DFT results

r2SCANh run on In2GaAlSb4 (indium gallium aluminum antimonide) [#160] finished: calculated smallest direct gap = 0.301 eV
PBE+D3(BJ) run on InTaCl8 [P2] finished: calculated smallest direct gap = 2.619 eV
PBE run on BCT-ZnO, +1% biaxial strain in the (001) plane, other dimensions held finished: calculated smallest direct gap = 0.700 eV [measured: unstrained ZnO (P63mc): band gap 3.35 eV (300 K)]
HSE06 run on GaScN2 (gallium scandium nitride) [#156] finished: calculated smallest direct gap = 3.356 eV
GFN1-xTB (tight binding) run on SiGe [#194] finished: calculated smallest direct gap = 1.011 eV
PBEsol+D3 run on MgCdGeSiO6 [#146], -1.5% biaxial strain in the (0001) plane finished: calculated smallest direct gap = 3.483 eV
HSE06@PBE run on CaMgF4 [Cmmm], +2.4% uniaxial strain along [100] finished: calculated smallest direct gap = 8.829 eV
LDA run on WMoS2Se2 [#8] finished: calculated smallest direct gap = 1.138 eV [measured: WMoS2Se2 (alloy, P63/mmc): optical gap 1.74 eV (nanostructure, UV-Vis absorbance)]
PBEsol run on ZrTi3O8 (zirconium titanium oxide) [#21], +3.6% shear strain between [100] and [010] (remark: doubtful: the cells may differ in a second way, such as a distortion that only some of them made, so their differences needn't come from the stated change) finished: calculated smallest direct gap = 2.231 eV
HSE06@PBE run on wurtzite MgTe, +1% uniaxial strain along [1-100] finished: calculated smallest direct gap = 3.245 eV [measured: unstrained MgTe (β, wurtzite, P63mc): band gap 3.49 eV (direct)]
HSE06@PBE run on CdSnO3 (cadmium tin oxide) [#155] finished: calculated smallest direct gap = 1.938 eV [measured: CdSnO3 (Pnma): band gap 3.0 eV (powder)]
HSEsol run on Pb4SnTe5 (lead tin telluride) [#139] finished: calculated smallest direct gap = 0.693 eV [measured: Pb0.8Sn0.2Te (alloy, Fm-3m): band gap 0.21 eV (300 K, p-type, near-surface region, from extrapolation of capacitance curve, electrolyte capacitance-voltage)]
GW (G0W0@PBE) run on TlCl (thallium chloride) [#225] finished: calculated smallest direct gap = 3.937 eV [measured: TlCl (Pm-3m): smallest direct gap 3.42 eV]
GW (G0W0@PBE) run on TlInClBr [#99], +2% uniaxial strain along [001] (remark: doubtful: the step to a band edge, which was taken from another method's bands, may not hold here) finished: calculated smallest direct gap = 2.997 eV
r²SCAN run on NbReS4, sheet finished: calculated smallest direct gap = 1.726 eV
PBEsol run on Ag2ZnSnS4 (silver zinc tin sulfide) [#121], +0.75% biaxial strain in the (110) plane (remark: doubtful: the gap is so narrow that the bands may be crossed or inverted) finished: calculated smallest direct gap = 0.125 eV
WC run on ScAl3N4 [Pm] finished: calculated smallest direct gap = 3.606 eV
r²SCAN run on cubic perovskite BaTiO3, +3% biaxial strain in the (110) plane finished: calculated smallest direct gap = 2.070 eV [measured: unstrained BaTiO3 (Pm-3m): band gap 3.41 eV (thermal gap from high-temperature equilibrium conductivity (above 600 C), conductivity minimum vs PO2)]
HSE06@PBE run on Cs3KRb2Cl3Br3 [Cmm2] finished: calculated smallest direct gap = 5.425 eV
GW (G0W0@PBE) run on KCaCO3F [#187] finished: calculated smallest direct gap = 6.883 eV
PBE0 run on In2AlSbAs2 [#119], -3% biaxial strain in the (001) plane finished: calculated smallest direct gap = 1.037 eV
r2SCAN+D3(BJ)-ATM run on Ba2ZrTiO6 (barium zirconium titanium oxide) [#25], at 3 GPa finished: calculated smallest direct gap = 3.159 eV
HSE06 run on wurtzite GaAs [#186] finished: calculated smallest direct gap = 1.451 eV [measured: GaAs (F-43m): band gap 1.4 eV (300 K)]
GW (G0W0@PBE) run on cubic SrTiO3, -0.5% uniaxial strain along [001] finished: calculated smallest direct gap = 3.670 eV [measured: unstrained SrTiO3 (Pm-3m): smallest direct gap 3.85 eV (spectroscopic ellipsometry at room temperature)]
PBEsol run on GaS (gallium sulfide), 2D sheet finished: calculated smallest direct gap = 2.279 eV
GW (G0W0@PBE) run on PbBi2TiO6 (lead bismuth titanium oxide) [#155], at 6 GPa finished: calculated smallest direct gap = 1.711 eV
HSE06 run on CsKPdBr4 (cesium potassium palladium bromide) [#47] finished: calculated smallest direct gap = 2.570 eV
LDA run on wurtzite CdTe, +0.5% uniaxial strain along [1-100] finished: calculated smallest direct gap = 0.687 eV [measured: CdTe (P63mc): band gap 1.47 eV (film, UV-Vis absorption)]
PBEsol run on CuPt-ordered Ga2PAs [#160], on the lattice of Al2PAs finished: calculated smallest direct gap = 0.856 eV [measured: GaP0.5As0.5 (alloy, F-43m): smallest direct gap 2.04 eV (polycrystal, 1e+17 carriers per cm³, 300 K, electroreflectance)]
HSE06@PBE run on Na2Zn2CSe [#99] finished: calculated smallest direct gap = 1.329 eV
RPBE run on SnTe (tin telluride), 2D sheet, -0.75% uniaxial strain in its plane, at right angles to a shortest lattice vector (remark: doubtful: the k-points may have missed a band edge, or a crossing of bands) finished: calculated smallest direct gap = 0.705 eV
PBE+D3(BJ) run on Sc2AlB3N6 [#174], on the lattice of Ga2AlB3N6 finished: calculated smallest direct gap = 1.970 eV